| Formula | Symmetry | Case | Functional | Remark | Result | measured |
|---|---|---|---|---|---|---|
| Ti4Ni2O | Fd-3m | - | DFT-LDA | - | ΔH<sub>f</sub> -1.21 eV atom⁻¹ | - |
| NaGe3P3 | Pmc21 | - | HSE06+D3 | - | theoretical minimum direct energy gap 2.01 eV | - |
| Pb<sub>2</sub>(VO)<sub>3</sub>(SeO<sub>3</sub>)<sub>5</sub> | Pnma | r2SCAN+U relaxed structure | HSE06 hybrid DFT | - | theoretical bandgap energy 3.89 eV | Pb2(VO)3(SeO3)5 (orthorhombic): band gap 3.14 eV |
| RbCuZrSe<sub>3</sub> | Cmcm | - | rVV10 | - | mean atomic volume 25.8 Å³ per atom | - |
| ZrGeTe<sub>4</sub> | Cmc2<sub>1</sub> | - | HSE06+D3 | - | theoretical minimum direct energy gap 0.64 eV | - |
| A15 Zr<sub>3</sub>Au | - | - | rev-vdW-DF2 | - | ΔH<sub>f</sub> -0.38 eV atom⁻¹ | - |
| YbCl<sub>2</sub> (ytterbium(II) chloride) | Pbca | - | HSE06+D3 | - | theoretical bandgap energy 3.55 eV | - |
| spinel cadmium chromite | - | - | BLYP | - | Cr spin magnetic moment m<sub>s</sub> 2.41 μB | - |
| CsErZnTe3 | Cmcm | - | r²SCANh | 4f levels left out | theoretical minimum direct energy gap 2.28 eV | band gap 2.12 eV (approximate value) |
| omeiite (OsAs<sub>2</sub>) | - | - | HSE06 hybrid DFT | - | ΔH<sub>f</sub> -0.38 eV atom⁻¹ | - |
| NbAu<sub>2</sub> | P6/mmm | - | revPBE | - | mean atomic volume 17.8 Å³ per atom | volume 16.69 Å³/atom (diffraction) |
| BiTeI (bismuth telluroiodide) | P3m1 | - | LAK | - | theoretical bandgap energy 1.50 eV | optical gap 0.46 eV (E parallel to c, possibly direct transition) |
| filled skutterudite PrFe<sub>4</sub>P<sub>12</sub> | - | - | BEEF-vdW | - | K<sub>0</sub> 150 GPa | - |
| orthorhombic LuFeO3 | Pnma | - | B3LYP | - | mean atomic volume 11.2 Å³ per atom | volume 10.94 Å³/atom (diffraction) |
| Na2Ti2Sb2O | I4/mmm | - | revPBE+D3 | - | ΔH<sub>f</sub> -1.09 eV atom⁻¹ | - |
| La<sub>2</sub>MgTiO<sub>6</sub> (lanthanum magnesium titanate) | P2<sub>1</sub>/c | - | revPBE+D3 | - | mean atomic volume 12.2 Å³ per atom | volume 12.10 Å³/atom (diffraction) |
| triclinic ruthenium tetraphosphide | - | - | HSE06 hybrid DFT | - | ΔH<sub>f</sub> -0.62 eV atom⁻¹ | - |
| MnGa<sub>4</sub> | Im-3m | - | vdW-DF3-opt2 | - | longitudinal sound speed c<sub>l</sub> 5.29 km s⁻¹; shear wave velocity 3.20 km s⁻¹; Debye temperature 407 K | Debye temperature 389 K (cubic PtHg4 type, calorimetric, relaxation calorimetry) |
| wolframite-type zinc tungstate | - | - | AM05 | - | mean atomic volume 11.0 Å³ per atom | volume 11.03 Å³/atom (diffraction) |
| Ruddlesden-Popper Ba<sub>2</sub>ZrS<sub>4</sub> | - | - | HSE06 hybrid DFT | - | theoretical minimum direct energy gap 1.56 eV | - |
| C15 ZrCo<sub>2</sub> | Fd-3m | - | r²SCAN0 | - | mean atomic volume 15.6 Å³ per atom | volume 13.89 Å³/atom (diffraction) |
| NiNb2O6 | Pbcn | - | B3LYP | - | theoretical bandgap energy 4.35 eV | band gap 2.2 eV (columbite-type orthorhombic) |
| BiCu3O2(SeO3)2Cl | Pmmn | - | r²SCAN0 | - | cell parameter a 6.310 Å; b lattice parameter 9.607 Å; c 7.266 Å | a = 6.354, b = 9.63, c = 7.22 Å (diffraction, on the paper's own axes) |
| Be<sub>2</sub>SiO<sub>4</sub> (beryllium silicate) | R-3 | - | r2SCAN meta-GGA | - | cell parameter a 12.476 Å; c 8.250 Å | a = 12.472, c = 8.252 Å (phenacite, 298 K, X-ray diffraction) |